Simulation summary

rVV10 predicts that monoclinic As2Se3 (C2/m) (under uniaxial strain of -1.5% in the [010] direction, other dimensions fixed) (remark: without LO-TO splitting) has a maximum zone-center phonon frequency (no LO-TO splitting) of 230 cm⁻¹.
HSE03 predicts that monoclinic HfZrGe2O8 (Cm) (remark: without LO-TO splitting) has a maximum zone-center phonon frequency (no LO-TO splitting) of 803 cm⁻¹.
HSE06 gives orthorhombic SrZnO2 (Pnma) (P = 8 GPa) (remark: without LO-TO splitting) a maximum zone-center phonon frequency (no LO-TO splitting) of 674 cm⁻¹.
HSE06 gives Nb5Pd (Cmmm) (-2% biaxial strain in the (010) plane) (remark: without LO-TO splitting) a maximum zone-center phonon frequency (no LO-TO splitting) of 258 cm⁻¹.
r2SCAN gives orthorhombic CaPtPb2O6 (Cmmm) (uniaxial strain ∥ [100]: +1.5%) (remark: without LO-TO splitting) a maximum zone-center phonon frequency (no LO-TO splitting) of 609 cm⁻¹.
MACE-MPA-0 (machine-learned potential) predicts that trigonal K2AgIrCl6 (P-3m1) (remark: without LO-TO splitting) has a maximum zone-center phonon frequency (no LO-TO splitting) of 300 cm⁻¹.
HSE06 gives Hf2Ir (I4/mmm) (remark: without LO-TO splitting) a maximum zone-center phonon frequency (no LO-TO splitting) of 189 cm⁻¹.
PBEsol predicts that orthorhombic LaGeN2F (Cmcm) (under uniaxial strain of -2.4% in the [100] direction, other dimensions fixed) (remark: without LO-TO splitting) has a maximum zone-center phonon frequency (no LO-TO splitting) of 960 cm⁻¹.
PBEsol predicts that orthorhombic In2Au4SbBi (Fmmm) (remark: without LO-TO splitting) has a maximum zone-center phonon frequency (no LO-TO splitting) of 133 cm⁻¹.
PET-OMAD-S (machine-learned potential) predicts that rhombohedral Na2LaTlI6 (R3) (remark: without LO-TO splitting) has a maximum zone-center phonon frequency (no LO-TO splitting) of 141 cm⁻¹.
r2SCAN gives C54 TiSi2 (remark: without LO-TO splitting) a maximum zone-center phonon frequency (no LO-TO splitting) of 439 cm⁻¹.
PET-OMat-S (machine-learned potential) predicts that orthorhombic ordered ScP0.25As0.75 (Cmmm) (uniaxial strain ∥ [010]: -3%) (remark: without LO-TO splitting) has a maximum zone-center phonon frequency (no LO-TO splitting) of 326 cm⁻¹.
PBEsol gives tetragonal NaGaI4 (I-4) (remark: without LO-TO splitting) a maximum zone-center phonon frequency (no LO-TO splitting) of 219 cm⁻¹.
PBEsol gives orthorhombic Mg3Hf3NiPd5 (Cmm2) (remark: without LO-TO splitting) a maximum zone-center phonon frequency (no LO-TO splitting) of 268 cm⁻¹.
r2SCAN gives orthorhombic Mg2Zn2S3Te (Amm2) (uniaxial strain ∥ [010]: -1.2%) (remark: without LO-TO splitting) a maximum zone-center phonon frequency (no LO-TO splitting) of 389 cm⁻¹.
HSE06 predicts that TaAgZnIn (P4mm) (remark: without LO-TO splitting) has a maximum zone-center phonon frequency (no LO-TO splitting) of 195 cm⁻¹.
LDA gives YPb2 (Cmcm) (remark: without LO-TO splitting) a maximum zone-center phonon frequency (no LO-TO splitting) of 161 cm⁻¹.
PBEsol gives orthorhombic FeRuB2 (Imm2) (remark: without LO-TO splitting) a maximum zone-center phonon frequency (no LO-TO splitting) of 880 cm⁻¹.
PBEsol gives orthorhombic La2Al2O2Se3S (Pmc2_1) (remark: without LO-TO splitting) a maximum zone-center phonon frequency (no LO-TO splitting) of 789 cm⁻¹.
EAM (force field) gives tetragonal Au3Cu (P4/mmm) (remark: without LO-TO splitting) a maximum zone-center phonon frequency (no LO-TO splitting) of 179 cm⁻¹.
HSE12 gives tetragonal BaMg4Pb2Si (P4/mmm) (remark: without LO-TO splitting) a maximum zone-center phonon frequency (no LO-TO splitting) of 264 cm⁻¹.
PBEsol gives orthorhombic MnNi5 (Cmmm) (remark: without LO-TO splitting) a maximum zone-center phonon frequency (no LO-TO splitting) of 292 cm⁻¹.
HSE06 gives NiAs-type NbS (uniaxial strain ∥ [1-100]: -2%) (remark: without LO-TO splitting) a maximum zone-center phonon frequency (no LO-TO splitting) of 400 cm⁻¹.
HSE06 predicts that hexagonal MgMoN2 (P6_3/mmc) (remark: without LO-TO splitting) has a maximum zone-center phonon frequency (no LO-TO splitting) of 820 cm⁻¹.
HSE06 gives orthorhombic ordered Cd0.5Zn0.5Se (Pmc2_1) (remark: without LO-TO splitting) a maximum zone-center phonon frequency (no LO-TO splitting) of 210 cm⁻¹.
PBEsol predicts that monoclinic CuSn2GaO4 (C2/m) (uniaxial strain ∥ [001]: +2%) (remark: without LO-TO splitting) has a maximum zone-center phonon frequency (no LO-TO splitting) of 632 cm⁻¹.
PBEsol predicts that Ba2Ni2In (R-3m) (at 2 GPa) (remark: without LO-TO splitting) has a maximum zone-center phonon frequency (no LO-TO splitting) of 235 cm⁻¹.
LDA gives hexagonal LaAlSi (P-6m2) (with the lattice vectors of LaAlGe) (remark: without LO-TO splitting) a maximum zone-center phonon frequency (no LO-TO splitting) of 405 cm⁻¹. When unstrained LaAlSi (body-centered tetragonal, LaPtGe-type, I41md) is measured, the highest zone-centre phonon is 422 cm⁻¹ (single crystal, 300 K, polarized Raman spectroscopy).
PBEsol predicts that hexagonal Nb4CuGaC2 (P-6m2) (remark: without LO-TO splitting) has a maximum zone-center phonon frequency (no LO-TO splitting) of 653 cm⁻¹.
PET-OMAD-S (machine-learned potential) gives tetragonal CuIn3P2Se2 (P-4m2) (remark: without LO-TO splitting) a maximum zone-center phonon frequency (no LO-TO splitting) of 325 cm⁻¹.
r2SCAN predicts that rhombohedral BSiPN4 (R3) (ε_biax = +3% in the (10-10) plane) (remark: without LO-TO splitting) has a maximum zone-center phonon frequency (no LO-TO splitting) of 1275 cm⁻¹.
r2SCAN predicts that Ag4Zn2Si2Se3S5 (P1) (+3% uniaxial strain along [100]) (remark: without LO-TO splitting) has a maximum zone-center phonon frequency (no LO-TO splitting) of 501 cm⁻¹.